Computed values

[rev-vdW-DF2] Sn2SSe [Pmn21], +3% biaxial strain in the (010) plane, other dimensions held: computed direct gap Eg,dir = 1.081 eV
[GGA-PBEsol] Co [Fm-3m], opposite spins on successive (111) layers: atomic volume = 9.8 Å³/atom; vs measured: Co (Fm-3m): volume 11.17 Å³/atom (diffraction)
[r²SCAN] MnGaSe2Br [P2/m] (remark: not the ground state): electronic density of states near the Fermi level (within about 0.2 eV) = 0.036 states/eV per atom, spin polarisation in the vicinity of the Fermi level = 19.18 %, max. atomic spin moment ms = 4.442 μB
[GFN1-xTB (tight binding)] α-Si3N4, (11-20)-plane biaxial strain: -0.5%: electron effective mass = 0.87 m₀; vs measured: Si3N4 (amorphous): electron mass 0.5 m_e (film, approximate value)